DFT results

DFT (r2SCAN) predicts that La3GaO6 (Cmc21) has a shear modulus μ of 47 GPa and an E-modulus of 125 GPa.
DFT (r2SCAN) gives Mg2HfIr3 (#65) a shear modulus μ of 95 GPa and an E-modulus of 242 GPa.
DFT (r2SCAN) predicts that Er3InS6 (#58) has a shear modulus μ of 43 GPa and an E-modulus of 110 GPa.
r²SCAN+U predicts that Fe9O10 (P-1) has a shear modulus μ of 65 GPa and an E-modulus of 172 GPa.
r²SCAN+rVV10 gives Na6GaAs3 (P-1) a shear modulus μ of 18 GPa and an E-modulus of 44 GPa.
DFT (r2SCAN) predicts that Zr4Ni3Ir (#25) has a shear modulus μ of 38 GPa and an E-modulus of 107 GPa.
DFT-PBEsol predicts that ZrN (#194) has a shear modulus μ of 175 GPa and an E-modulus of 431 GPa. When ZrN (Fm-3m) is measured, the shear modulus is 160 GPa. When ZrN (fcc, Fm-3m) is measured, the Young's modulus is 510 GPa.
DFT (r2SCAN) predicts that LuNi2Si3 (#139) has a shear modulus μ of 82 GPa and an E-modulus of 207 GPa.
DFT (r2SCAN) gives Ni4B3 (#62) a shear modulus μ of 119 GPa and an E-modulus of 313 GPa.
DFT (r2SCAN) predicts that HgTe (P3221) has a shear modulus μ of 10 GPa and an E-modulus of 23 GPa. In experiments on HgTe (F-43m), the shear modulus is 14.7 GPa and the Young's modulus is 39.4 GPa (290 K, Hill average from single-crystal stiffnesses).
DFT (r2SCAN) gives YPtSb (F-43m) a shear modulus μ of 53 GPa and an E-modulus of 136 GPa.
DFT (r2SCAN) gives ScHf5N6 (#166) a shear modulus μ of 186 GPa and an E-modulus of 452 GPa.
r²SCAN+U predicts that PbMg7Mo16O32 (I-42m) has a shear modulus μ of 42 GPa and an E-modulus of 116 GPa.
DFT-PBEsol gives Zr5Al3C (P63/mcm) a shear modulus μ of 68 GPa and an E-modulus of 169 GPa.
DFT (r2SCAN) predicts that Ho2Mn2O7 (#227) has a shear modulus μ of 125 GPa and an E-modulus of 314 GPa.
DFT (r2SCAN) gives Lu2ScNi9 (#160) a shear modulus μ of 69 GPa and an E-modulus of 181 GPa.
r²SCAN+rVV10 gives MgZrO3 (#161) a shear modulus μ of 89 GPa and an E-modulus of 227 GPa.
DFT (r2SCAN) predicts that Hf2TaB6 (#191) has a shear modulus μ of 236 GPa and an E-modulus of 550 GPa.
DFT (r2SCAN) gives CuPd5Se8 (#216) a shear modulus μ of 21 GPa and an E-modulus of 58 GPa.
r²SCAN+rVV10 gives ferroelectric LiNbO3 (#161) a shear modulus μ of 70 GPa and an E-modulus of 177 GPa. In the lab, it shows a shear modulus of 68 GPa and a Young's modulus of 170 GPa.
r²SCAN+rVV10 gives Ca3CuAg2 (#62) a shear modulus μ of 18 GPa and an E-modulus of 47 GPa.
DFT (r2SCAN) gives ordered Ga0.25Al0.75P (#215) a shear modulus μ of 53 GPa and an E-modulus of 133 GPa.
DFT (r2SCAN) predicts that Fe2P5O16 (#13) has a shear modulus μ of 34 GPa and an E-modulus of 81 GPa.
DFT (r2SCAN) gives Fe3Co4Si (I-4m2) a shear modulus μ of 90 GPa and an E-modulus of 234 GPa.
DFT (r2SCAN) gives BaZnInPb2 (#107) a shear modulus μ of 13 GPa and an E-modulus of 36 GPa.
DFT (r2SCAN) predicts that LuIr7 (Fm-3m) has a shear modulus μ of 189 GPa and an E-modulus of 470 GPa.
DFT (r2SCAN) predicts that PrAgAl (Imm2) has a shear modulus μ of 30 GPa and an E-modulus of 79 GPa.
r²SCAN+rVV10 gives ordered Hf0.5Zr0.5 (#123) a shear modulus μ of 41 GPa and an E-modulus of 108 GPa.
DFT (r2SCAN) gives TaPt3 (P21/m) a shear modulus μ of 111 GPa and an E-modulus of 294 GPa.
DFT (r2SCAN) predicts that ScCuIn2 (#139) has a shear modulus μ of 44 GPa and an E-modulus of 111 GPa.
r²SCAN+rVV10 gives Ag2CdSiTe4 (I-42m) a shear modulus μ of 14 GPa and an E-modulus of 38 GPa.
r²SCAN+rVV10 predicts that BaMg2In2 (I4/mmm) has a shear modulus μ of 25 GPa and an E-modulus of 62 GPa.